{"compound": "Li6MgF8", "space_group": "Fm-3m, No. 225", "method": "HSE", "calculated Eg^dir [eV]": 10.96}
{"compound": "MgSn2Sb2", "space_group": "C2, No. 5", "method": "r2SCAN+rVV10", "calculated Eg^dir [eV]": 0.34}
{"compound": "ordered Sr0.6Ca0.4O", "space_group": "C2/m, No. 12", "method": "r²SCAN", "calculated Eg^dir [eV]": 3.98}
{"compound": "Cu5BeTe8Cl8", "space_group": "Ibam, No. 72", "method": "HSE", "calculated Eg^dir [eV]": 1.17}
{"compound": "SrGdMnCrO6", "space_group": "P21", "method": "r2SCAN+U", "calculated Eg^dir [eV]": 2.00}
{"compound": "MnFeSe2I", "space_group": "P2_1/m, No. 11", "method": "r2SCAN+rVV10", "calculated Eg^dir [eV]": 0.54}
{"compound": "Ti2SnO5", "space_group": "P21", "method": "r2SCAN+rVV10", "calculated Eg^dir [eV]": 1.30}
{"compound": "Li2BeTc4N8", "space_group": "R-3m, No. 166", "method": "r2SCANh", "calculated Eg^dir [eV]": 1.79, "volumetric mass density [g/cm3]": 6.33, "energy above the convex hull of competing phases [meV per atom]": 61}
{"compound": "BiRuO4", "space_group": "C2, No. 5", "method": "HSE", "calculated Eg^dir [eV]": 1.97}
{"compound": "LiZn2ScS4", "space_group": "P3m1, No. 156", "method": "HSE", "calculated Eg^dir [eV]": 3.52}
{"compound": "Mn3ZrS5", "space_group": "C2/m, No. 12", "method": "r2SCAN+rVV10", "calculated Eg^dir [eV]": 0.49}
{"compound": "YZrAsS5", "space_group": "P2_1, No. 4", "method": "r2SCAN+rVV10", "calculated Eg^dir [eV]": 1.36}
{"compound": "ZrRuF8", "space_group": "C2/c, No. 15", "method": "r2SCAN+rVV10", "calculated Eg^dir [eV]": 1.37}
{"compound": "ZnTa2N4", "space_group": "P4_122, No. 91", "method": "r²SCAN", "calculated Eg^dir [eV]": 1.34}
{"compound": "CoF3", "space_group": "C2/c, No. 15", "observed": "CoF3 (phase not stated): density 3.88 g/cm³ (hexagonal crystals)", "method": "HSE", "calculated Eg^dir [eV]": 4.13, "volumetric mass density [g/cm3]": 3.72, "energy above the convex hull of competing phases [meV per atom]": -165}
{"compound": "MnMoBO4", "space_group": "Pnma, No. 62", "method": "r2SCAN+U", "calculated Eg^dir [eV]": 3.15}
{"compound": "α-GaGeTe", "method": "r2SCAN+rVV10", "calculated Eg^dir [eV]": 0.50}
{"compound": "CaCd2P2", "space_group": "P-3m1", "observed": "band gap 1.58 eV (powder, photoluminescence)", "method": "HSE", "calculated Eg^dir [eV]": 1.61, "calculated SOC-corrected band gap [eV]": 1.58}
{"compound": "T′-phase Nd2CuO4", "method": "HSE", "remark": "4f levels left out", "calculated Eg^dir [eV]": 2.81}
{"compound": "PbBeF6", "space_group": "P2_1/m, No. 11", "method": "HSE", "calculated Eg^dir [eV]": 4.37}
{"compound": "InVO3", "space_group": "P-1", "method": "r2SCAN+U", "calculated Eg^dir [eV]": 0.65}
{"compound": "rutile-type MgH2", "observed": "density 1.45 g/cm³ (tetragonal, 298 K)", "method": "r2SCANh", "calculated Eg^dir [eV]": 5.94, "volumetric mass density [g/cm3]": 1.46, "energy above the convex hull of competing phases [meV per atom]": -274}
{"compound": "ordered In0.2Al0.8As", "space_group": "P2_1, No. 4", "method": "r2SCAN+rVV10", "calculated Eg^dir [eV]": 2.11}
{"compound": "PdF2", "space_group": "P2_1/c, No. 14", "system": "non-spin-polarized", "method": "r2SCAN+U", "calculated Eg^dir [eV]": 1.03}